Sc5In2N7 (space group C2/m), -0.8% biaxial strain in the (010) plane / PBE / calculated band gap: 0.87 eV
ScInSiGeO₇ (space group #5), C2 ordering, 100% unlike pairs / r2SCAN / density: 4.575 g/cm³ / mean distance to the nearest neighbour: 1.758 Å / lattice constant a: 10.44 Å / lattice constant b: 8.689 Å / lattice constant c: 6.615 Å / β of the conventional cell: 115.6 °
Nb3Mo3Al2 (space group Pmm2), +0.8% uniaxial strain along [100] / r2SCAN / longest distance from Al to its first shell of neighbours: 2.856 Å / mean transverse strain: -0.190 %
L12 NbZn₃ (space group #221) / PBEsol / volume: 14.6 Å³ per atom; vs expt.: volume 15.22 Å³/atom (diffraction)
LaCaAlTiO₆ (space group #216) / HSE06 / calculated band gap: 4.51 eV
ordered NiS₀.₅Se₀.₅ (space group #187) / MACE-MPA-0 (machine-learned potential) / volume: 14.5 Å³ per atom
RuNi₂Si (space group #225) / PBEsol (remark: doubtful: it includes the strain energy of another functional's geometry) / formation energy: -0.10 eV per atom
ordered AlAs₀.₅Sb₀.₅ (space group #160), shear strain of +3% between the [1-100] and [0001] directions / HSE06@PBE / calculated smallest direct gap: 1.176 eV
L11 CoPt, uniaxial strain ∥ [0001]: -4.5% / SevenNet-0 (machine-learned potential) / volume: 13.5 Å³ per atom; vs expt.: unstrained CoPt (P4/mmm): volume 13.34 Å³/atom (diffraction)
Sr₂PH (space group #156) / PET-OMat-S (machine-learned potential) / shear modulus (Hill average): 11.26 GPa / Young's modulus (Hill average): 29.36 GPa / elastic constant C11: 51.38 GPa / elastic constant C12: 15.77 GPa / elastic constant C13: 14.12 GPa / elastic constant C33: 36.30 GPa
Cs2SnAs2 (space group Ibam) / PET-MAD-S 1.6 (machine-learned potential) / formation energy: -0.58 eV per atom
W2N (space group P-31m), +1% biaxial strain in the (0001) plane / optB88-vdW / volume: 12.7 Å³ per atom
ordered Hf₀.₅Ti₀.₅Si (space group #26), biaxially strained by -0.75% in the (001) plane / PBE / density of states within about 0.2 eV of the Fermi level: 0.282 states/eV per atom / energy relative to the unstrained cell: 1.661 meV/atom / mean in-plane stress, positive in tension: -2.077 GPa
anatase-type tin dioxide (space group #141), biaxially strained by +1.2% in the (001) plane / r2SCAN / static dielectric constant: 9.1; vs expt.: unstrained SnO2 (P42/mnm): static permittivity 9 (ceramic)
tellurium monoiodide (TeI), isolated sheet, both in-plane lattice constants changed by -0.75% / PBEsol / electron affinity: 4.59 eV
ordered Sn₀.₅Ge₀.₅ (space group #166), biaxially strained by +1% in the (0001) plane / PBE / density of states within about 0.2 eV of the Fermi level: 0.178 states/eV per atom / mean Fermi velocity: 5.003 10⁵ m/s